Crystal & Space group & Case & Theory & Remark & Result & measured \\
\hline
ScInO$_3$ & R3 & neutral O vacancy (site 1 of 2), 40-site supercell, all Δμ = 0 relative to the elemental phases & HSE06 & - & formation energy 5.15 eV & - \\
KAsF6 & C2/m & (010) surface, 11.5 Å film & r2SCAN+D4 & - & electron affinity 3.26 eV & - \\
Sc$_4$Au$_2$AgGa & R$\bar{3}$m & (11$\bar{2}$0) face, 9.5 Å thick & PBEsol & - & surface energy 1.25 J/m2 & - \\
YTaN$_2$ & R$\bar{3}$m & (10$\bar{1}$0) face, 3.7 Å thick & r2SCAN+SOC & doubtful: it includes the strain energy of another functional's geometry & surface energy 2.10 J/m2 & - \\
Pd$_6$Sn$_2$Si & P$\bar{6}$2m & (10$\bar{1}$0) face, 12.0 Å thick & HSE06 & - & density of states within about 0.2 eV of the Fermi level 0.232 states/eV per atom & - \\
BaRhAl$_6$ & P4/mmm & Tl dopant on an Al site (next to 5 Al), 1-in-24 replacement & PET-OMAD-S (machine-learned potential) & - & substitution energy 0.05 eV & - \\
Mg2GaGe & P21/m & (010) surface, 4.0 Å film & LDA & doubtful: it includes the strain energy of another functional's geometry & surface energy 0.78 J/m2 & - \\
Sc$_2$RuSn & - & film with its surfaces parallel to the (110) planes, approximately 9 Å thick, indexed in the ordered unit cell, with Ni on the outermost Ru sites & PBEsol & - & mean distance to the nearest neighbour 2.710 Å; height between the outermost atoms 6.964 Å; distance from a replaced site to the nearest atom of the rest of the film 2.485 Å & - \\
Ru2AlSi & P4/mmm & (110) surface, 4.1 Å film & r2SCAN & - & work function 4.72 eV & - \\
Mo$_2$SSe$_2$Te & Cm & Bi dopant on a Te site (site 2 of 2), 1-in-4 replacement & rVV10 & - & theoretical widest gap near the Fermi level 0.548 eV; theoretical gap between filled and empty levels 0.000 eV & - \\
SrCu3Ge2 & C2/m & (100) surface, 14.2 Å film & r2SCAN+D3(BJ)+SOC & - & density of states within about 0.2 eV of the Fermi level 0.293 states/eV per atom & - \\
Au$_2$In$_2$Bi & Cmc2$_1$ & (100) face, 6.4 Å thick & r2SCAN & doubtful & density of states within about 0.2 eV of the Fermi level 0.294 states/eV per atom & - \\
HoSF & P4/nmm & - & r2SCAN & doubtful: the run may have ended in a false, metastable or unconverged electronic or spin state & largest spin moment on one atom 3.859 μB & - \\
Ga$_8$PAs$_7$ & I$\bar{4}$2m & Be dopant on a Ga site (next to 3 As and 1 P), 1-in-16 replacement & HSE06 & - & substitution energy 1.08 eV & - \\
ZrAgAl & Cmcm & (010) face, 8.0 Å thick & LDA & doubtful: it includes the strain energy of another functional's geometry & surface energy 1.90 J/m2 & - \\
A15 Ti$_3$Pt & - & Ir dopant on a Pt site, 1-in-8 replacement & r2SCAN & - & density of states within about 0.4 eV of the Fermi level 1.173 states/eV per atom & - \\
SrNiCuZn & R3m & Li dopant on a Zn site, 1-in-8 replacement & MACE-MPA-0 (machine-learned potential) & - & substitution energy 0.70 eV & - \\
AlInB$_6$N$_6$P$_2$ & C2 & - & r2SCAN+D3(BJ) & - & mean distance from Al to its 5 nearest neighbours 1.986 Å; mean distance from In to its 5 nearest neighbours 2.947 Å & - \\
LaCoAl & P2$_1$/c & (010) face, 8.8 Å thick & r2SCAN & - & surface energy 1.09 J/m2 & - \\
YCu2Ga2 & P4/nmm & neutral Ga vacancy (5-fold site), 30-atom cell & r2SCAN+SOC & - & density of states within about 0.4 eV of the Fermi level 0.480 states/eV per atom & - \\
ThCr2Si2-type TbFe₂Ge₂ & I4/mmm, No. 139 & - & BEEF-vdW & - & density of states within about 0.2 eV of the Fermi level 1.950 states/eV per atom; spin polarisation near the Fermi level -75.55 %; largest spin moment on one atom 5.682 μB & - \\
SiSn & P2/m & neutral Si-on-Sn antisite (next to 4 Sn), calculated in a cell of 24 atoms & LDA & - & density of states within about 0.4 eV of the Fermi level 0.133 states/eV per atom & - \\
SrY$_3$Zn$_4$ & P4/mmm & neutral Sr-on-Y antisite (site 1 of 3), calculated in a cell of 32 atoms & HSE06 & - & density of states within about 0.4 eV of the Fermi level 0.582 states/eV per atom & - \\
Pb$_3$CdSSe$_3$ & Imm2 & freestanding sheet, 2-layer & HLE17 & doubtful & electron affinity 4.23 eV & - \\
CdZn$_3$S$_4$ & P$\bar{4}$m2 & As dopant on a S site (next to 2 Cd and 2 Zn), 12.5% As doping & r2SCAN0 & doubtful & theoretical widest gap near the Fermi level 2.080 eV; net spin moment of the cell 0.333 μB; largest spin moment on one atom 0.113 μB & Cd0.25Zn0.75S (alloy, P63mc): band gap 3.2 eV (film, optical absorption) \\
Mg$_2$VO$_3$ & Immm & N dopant on an O site (site 2 of 2), 1-in-18 replacement & PBEsol & doubtful & net spin moment of the cell 0.001 μB; largest spin moment on one atom 2.046 μB & - \\
Mn2GeI6 & P-31m & sheet, 1 layer & rVV10 & not the ground state & ionization energy 5.70 eV & - \\
BaGa$_2$Al$_4$ & Cmmm & (110) face, 8.6 Å thick & PBEsol & - & theoretical band gap 0.00 eV & - \\
KCdCl$_3$ (potassium trichlorocadmate) & Imma & Ga dopant on a Cd site, 1-in-6 replacement & PBEsol & - & substitution energy 0.80 eV & - \\
Co$_2$PdNi & P$\bar{6}$m2 & - & PET-OMat-S (machine-learned potential) & - & bulk modulus 183 GPa & - \\
MnNi$_6$Zn & P$\bar{6}$m2 & neutral Mn-on-Ni antisite (site 1 of 2), calculated in a cell of 24 atoms & PBEsol & - & density of states within about 0.4 eV of the Fermi level 1.130 states/eV per atom; spin polarisation near the Fermi level -4.64 %; net spin moment of the cell 19 μB; largest spin moment on one atom 3.027 μB & - \\
PtTe5 & Cmmm & Au substituting for Pt, 1 in 6 & optPBE-vdW & doubtful: it includes the strain energy of another functional's geometry & substitution energy 0.62 eV & - \\